Computed values

PdNiBiSb (space group P3m1) by PET-OMat-S (machine-learned potential) → heat of formation -0.24 eV atom⁻¹
palladium monosilicide (space group P213, cubic) by r²SCAN (remark: doubtful: it includes the strain energy of another functional's geometry) → heat of formation -0.30 eV atom⁻¹ [measured: PdSi (Pnma): formation enthalpy = -54 kJ/mol]
NiCoHfSi2 (space group I-4m2, tetragonal) by GGA-PBE (remark: doubtful: it includes the strain energy of another functional's geometry) → heat of formation -0.71 eV atom⁻¹
Cu2AgPt (space group Pmm2, orthorhombic) by WC (remark: doubtful: it includes the strain energy of another functional's geometry) → heat of formation 0.02 eV atom⁻¹
K4Pb2P2BrCl (space group Immm) by PW91 → heat of formation -0.62 eV atom⁻¹
c-boron nitride by PET-OMat-S (machine-learned potential) → heat of formation -1.27 eV atom⁻¹ [measured: formation enthalpy = -266.9 kJ/mol (powder, 298.15 K, fluorine bomb calorimetry)]
AlGaIn2S6 (space group R3, rhombohedral) by r²SCAN → heat of formation -0.81 eV atom⁻¹
Zn8S5Se3 (space group P3m1, trigonal) by LDA (remark: doubtful: it includes the strain energy of another functional's geometry) → heat of formation -0.83 eV atom⁻¹